Simulation summary

LDA run on GeSi3 (Pmm2), at 4 GPa (remark: doubtful: the gap is so narrow that the bands may be inverted) finished: effective mass of electrons = 0.32 m_0
LDA run on Zr₃GeO₈ (Pmm2, #25) (remark: doubtful) finished: harmonic average of the effective mass of holes over crystal directions = 1.905 m_0
mBJ run on ordered MgS₀.₅Se₀.₅ (R3̄m, #166), +2.4% equibiaxial strain in (112̄0), other strain components zero finished: calculated min. direct gap = 3.514 eV
PBEsol run on hexagonal lanthanum oxide (P3̄m1, #164), +3% isotropic strain within the (0001) plane finished: unit-cell edge length a = 4.022 Å, cell parameter along the c axis = 5.797 Å, D_calc = 6.663 g/cm³, mean distance to the closest neighbouring atom = 2.439 Å, smallest first-neighbour distance of oxygen = 2.370 Å, longest O–neighbour distance in the first coordination sphere = 2.717 Å; vs measured: unstrained La2O3 (P-3m1): a = 3.938 Å, density = 6500 kg/m³
LDA run on PbSnO2 (P4mm), +1% uniaxial strain along [110] finished: effective mass of electrons = 0.24 m_0
LDA run on WTaGeSi₃ (P4mm, #99) finished: DOS at EF = 0.229 states/eV per atom
GFN1-xTB (tight binding) run on Cu (Fm-3m) finished: longitudinal wave speed cL in a polycrystal = 3.538 km/s, vt (polycrystal) = 1.487 km/s, Debye characteristic temperature from elastic data = 207.9 K; vs measured: longitudinal speed of sound = 4.76 km/s (polycrystal, 295 K), transverse speed of sound = 2.25 km/s (torsion wave in bar), Debye temperature = 315 K (fcc, 298 K)
GW (G0W0@PBEsol) run on CaZn2P2 (P-3m1), +1.5% biaxial strain in the (11-20) plane finished: calculated energy gap = 1.4 eV